Calculated properties

We ran hybrid DFT (HSE06) on Ga5P2Sb3(11-20) surface (space group R3m, no. 160) (d_slab = 4.1 Å) and found that its calculated bandgap energy is 2.0 eV. Measurements on GaP0.40Sb0.60 (alloy, zinc blende, F-43m) find a band gap of 1.04 eV (film, 300 K, spectroscopic ellipsometry). We ran hybrid DFT (HSE06) on TaMo3 intermetallic (space group Immm, no. 71) and found that its average DOS within approximately ±0.4 eV of the Fermi level is 0.408 states/eV per atom. When Zn substituting for Au in A15 Ta3Au (space group Pm-3n) (1 in 8) is calculated with hybrid DFT (HSE06), the substitution energy is 0.0 eV. We ran HISS+SOC on the (010) surface of SrV2O6 (space group C2/m) (7.3 Å film) and found that its EA is 3.2 eV. We ran DFT (r2SCAN) on a neutral In-on-Zn antisite (4-fold site) in MgLa2Zn3In4 (space group P-4m2) (30-atom cell, from the pure elements) and found that its formation energy is -0.3 eV. When a neutral Cs-site vacancy (V_Cs) in cesium gallium bromide (CsGaBr4) (space group Pnma, no. 62) (supercell size: 24 atoms) is calculated with DD-RSH-CAM, the calculated E_LUMO − E_HOMO is 0.000 eV. When a 2D sheet of RhTeBr (space group P21/m, no. 11) (2-layer) is calculated with HSE12s, the ionisation energy is 6.5 eV. When a neutral Pu vacancy in PuRu2 (space group Fd-3m) (24-atom cell, Ru-rich) is calculated with DFT (LDA) (remark: doubtful: it includes the strain energy of another functional's geometry), the formation energy is 3.2 eV.